First-principles data

We ran DD-r2SCANH on AlGaScN3 (Imm2) and found that its calculated minimum direct band gap is 3.627 eV. We ran r2SCAN on AlAu2Y (Fm-3m) (in the YAu2In lattice) and found that its lowest zone-center optical phonon frequency (negative if imaginary) is 50.42 cm⁻¹. We ran DD-r2SCANH on K2CdBr2Cl2 (C2/m) and found that its calculated minimum direct band gap is 6.601 eV. When Ba4SbCl5 (Immm) is calculated with PET-OMat-S (machine-learned potential), the ΔEf is -2.30 eV atom⁻¹. When In3Ga2P3Sb2 (R3m) (+2% uniaxial strain along [1-100]) is calculated with PBEsol, the E_strain is 2.494 meV atom⁻¹ and the stress along the uniaxial loading direction (positive for tension) is 1.502 GPa. When beta-Co2As2O7 (at 15 gigapascals) is calculated with HSE06 (remark: doubtful: the cells may be in different spin or electronic states, so their differences needn't come from the stated change; without LO-TO splitting), the highest optical phonon frequency at Γ is 1095 cm⁻¹. As measured, unstrained GaSe (P63/mmc) has a band gap of 2.0 eV. We ran PBEsol+D3(BJ) on GaSe (P6_3/mmc) (in the GaS lattice) and found that its calculated band gap is 1.03 eV. When rhombohedral TaBiBa2O6 (biaxially strained by -2% in the (10-10) plane) is calculated with PBEsol (remark: without LO-TO splitting), the highest optical phonon frequency at Γ is 771 cm⁻¹. We ran rSCAN on TiSiO4 (I-4) and found that its ΔEf is -3.12 eV atom⁻¹. When AlGaCu2Te4 (I-4) is calculated with LDA, the orientationally averaged effective hole mass (harmonic average) is 0.175 m_0. When Ru2MgB2 (P4/mbm) is calculated with r2SCAN, the ΔEf is -0.27 eV atom⁻¹. We ran r2SCAN on Nb2TiSi2C5 (P3m1) (in the ZrNb2Si2C5 lattice) and found that its lowest zone-center optical phonon frequency (negative if imaginary) is 66.64 cm⁻¹. When SiSn (Pnnm) is calculated with PET-OMat-S (machine-learned potential), the ΔEf is 0.12 eV atom⁻¹. As measured, unstrained Pd (Fm-3m) has a band gap of 0 eV (a metal, no gap). When fcc Pd (+0.8% uniaxial strain parallel to [111]) is calculated with BLYP, the calculated band gap is 0.00 eV. When Rb2InBiCl6 (R3) is calculated with r2SCAN (remark: without LO-TO splitting), the highest optical phonon frequency at Γ is 244 cm⁻¹. When CuIn2PSe2 (I-4m2) (at 4 GPa) is calculated with r2SCAN, the (V − V0)/V0 is -5.373 %. We ran r2SCAN on PbAg2SrCl6 (R-3) and found that its volume is 29.3 Å3/atom. When Bi2CoO6 (P-31m) (ε = +2.4% along [0001], all other strain components zero) is calculated with PBEsol (remark: doubtful: two programs disagree under PBEsol), the DOS within ~0.2 eV of EF is 0.464 states/eV per atom, the near-EF spin polarization is -66.05 %, the maximum site-projected spin moment is 2.439 μB and the stress along the uniaxial loading direction (positive for tension) is 1.418 GPa. We ran HSE06 on CaGeTe2 (R-3m) (at 2 GPa) and found that its calculated band gap is 2.09 eV. We ran r2SCAN+D3(BJ)-ATM on GaAgGeSeS3 (P1) and found that its average electron effective mass is 0.28 m_0. As measured, GaAgO2 (3-layer polytype, R-3m) has a highest zone-centre phonon of 674 cm⁻¹ (powder, Raman). We ran PET-OMAD-S (machine-learned potential) on GaAgO2 (I-42d) (remark: without LO-TO splitting) and found that its highest optical phonon frequency at Γ is 713 cm⁻¹. When PtBa2O4 (Cmmm) is calculated with WC, the calculated band gap is 0.34 eV. We ran r2SCAN on ZnPdLaSi2 (I-4m2) (remark: without LO-TO splitting) and found that its highest optical phonon frequency at Γ is 386 cm⁻¹. We ran PET-OMAD-S (machine-learned potential) on AlInNa2SeS3 (P1) and found that its transverse wave speed cT in a polycrystalline solid is 1.683 km/s and its Debye temperature derived from elastic moduli is 193.0 K. We ran r2SCAN on Co2IrSi3 (P4/mmm) (on the lattice of Ru2IrSi3) (remark: without LO-TO splitting) and found that its highest optical phonon frequency at Γ is 359 cm⁻¹. When MgGeAsP (I2_12_12_1) is calculated with PBEsol+D3(BJ) (remark: doubtful), the average ε∞ is 10.64 and the directionally averaged long-wavelength refractive index is 3.263. When ZnCu4Ge2 (P4/mmm) is calculated with PBEsol, the K0 is 117 GPa. We ran optB88-vdW on InB3N3As (R3m) and found that its calculated band gap is 0.00 eV. In experiments on SiC (R3m) at ambient pressure, the volume is 10.33 Å³/atom (diffraction). When SiC (I2_12_12_1) (at 5 gigapascals) is calculated with non-SCC DFTB (tight binding), the volume is 11.7 Å3/atom. We ran MACE-MPA-0 (machine-learned potential) on TaTiBa2O6 (P4/mmm) (remark: without LO-TO splitting) and found that its highest optical phonon frequency at Γ is 556 cm⁻¹. We ran rVV10 on PtZrHf2Se7Te (Pm) and found that its ΔEf is -0.95 eV atom⁻¹. We ran LDA on Cu2ZnI2Cl2 (Cmm2) and found that its total (electronic + ionic) dielectric constant is 7.0.